Calculated properties

monoclinic Bi4O3S3 (space group C2) by PBE+D3(BJ) → calculated smallest direct gap 1.192 eV
PbSnBr4 (space group P4/nmm) by TASK → electron effective mass 0.40 m_e
rhombohedral MgZnSe2 (magnesium zinc selenide) (space group R3m) by PET-MAD-S 1.6 (machine-learned potential) (remark: without LO-TO splitting) → highest zone-center phonon 302 cm-1
K2WCl6 (space group Fm-3m) by SevenNet-l3i5 (machine-learned potential) → formation energy -1.41 eV/atom [measured: formation enthalpy = -1380 kJ/mol (single crystal, 298 K)]
orthorhombic zirconium orthogermanate (ZrGeO4) (space group Cmmm) by PET-MAD-S 1.6 (machine-learned potential) → volume 11.1 Å³/atom [measured: ZrGeO4 (I41/a): volume = 10.41 Å³/atom (diffraction)]
Tl3AsS3 (space group R3m), +2.25% shear strain between [0001] and [11-20] by PBEsol (remark: doubtful) → mean electronic relative permittivity 11.38, long-wavelength refractive index (mean over directions) 3.374
rhombohedral Ge2Sc2Te5 (space group R3m), at 1.5 GPa by rev-vdW-DF2 → density of states within about 0.2 eV of the Fermi level 0.210 states/eV per atom
HfVSe4 (space group P-3m1) by PBE+D3(BJ) → formation energy -0.96 eV/atom
tetragonal Na2Li3F5 (sodium lithium fluoride) (space group I4/mmm), biaxially strained by +1.5% in the (001) plane by PBEsol → volume 10.4 Å³/atom
trigonal Al2Ge2O5 (space group P-3m1) by rVV10 → lowest optical phonon at the zone centre (negative if imaginary) -151.1 cm⁻¹
tetragonal Pt2BC2 (space group I4/mmm) by SevenNet-l3i5 (machine-learned potential) → lowest optical phonon at the zone centre (negative if imaginary) -361.3 cm⁻¹
ThGa12 (space group Fm-3m) by PET-OMat-S (machine-learned potential) → elastic constant C11 43.23 GPa, elastic constant C12 52.67 GPa, elastic constant C44 23.44 GPa
monoclinic MnFe2 intermetallic (space group C2/m), ε_[001] = -2.4%, uniaxial by PBEsol → lattice constant a 7.712 Å, lattice constant b 3.499 Å, lattice constant c 2.403 Å, density 8.916 g/cm³, mean distance to the nearest neighbour 2.402 Å, shortest distance from Mn to its first shell of neighbours 2.403 Å
alpha-calcium difluoride, biaxially strained by +0.5% in the (001) plane by HSE06@PBE → calculated band gap 9.13 eV [measured: unstrained CaF2 (Fm-3m): band gap = 12.2 eV]
orthorhombic Pd3Nb2Se8 (palladium niobium selenide) (space group Pbam), ε_[100] = -1.2%, uniaxial by PBEsol → volume 21.8 Å³/atom
monoclinic GeSiO4 (space group C2), uniaxially strained by -4.5% along [001], zero transverse strain by PBE → mean distance to the nearest neighbour 1.650 Å, shortest distance from O to its first shell of neighbours 1.609 Å, longest distance from O to its first shell of neighbours 1.749 Å
VSSe, 2D sheet, under an in-plane biaxial strain of +1% by PBE → magnetic moment 0.33 μB/atom
hcp copper, initial space group P-3m1 by PBE → volume 12.1 Å³/atom [measured: Cu (Fm-3m): volume = 11.81 Å³/atom (diffraction)]
ZrTiO4 (space group Pc), -0.75% uniaxial strain along [100] by PBEsol (remark: doubtful) → electron effective mass 1.82 m_e
rhombohedral SrPbTiSnO6 (space group R3m), ε_[0001] = +1.5%, uniaxial by PBE → mean transverse strain -0.347 %
monoclinic WMo2S4Se2 (space group Cm) by PBE+D3(BJ) → lattice constant a 12.42 Å, lattice constant b 3.198 Å, lattice constant c 9.618 Å, density 6.746 g/cm³, mean distance to the nearest neighbour 2.426 Å, β of the conventional cell 121.5 °
rhombohedral CoNi4Si10 (cobalt nickel silicide) (space group R-3m) by rev-vdW-DF2 (remark: doubtful: it includes the strain energy of another functional's geometry) → formation energy -0.38 eV/atom
rhombohedral Pb5S3Se2 (space group R-3m), biaxially strained by +3% in the (0001) plane by PBEsol → strain normal to the (0001) plane -3.413 %
tetragonal VNi12Ga3 intermetallic (space group P4/mmm) by PBE → volume 11.3 Å³/atom